Computed values

crystal & symmetry & system & theory & remark & result & lab value \\
\hline
orthorhombic Hf$_{2}$FeGe & No. 63 & - & MACE-MPA-0 (machine-learned potential) & without LO-TO splitting & highest phonon wavenumber at q = 0 (without LO–TO splitting) 190 cm-1 & - \\
rock-salt CdS & - & 5 GPa & WC & - & volume per atom 18.7 Å^3/atom & CdS (F-43m) at ambient pressure: volume = 24.81 Å³/atom (diffraction) \\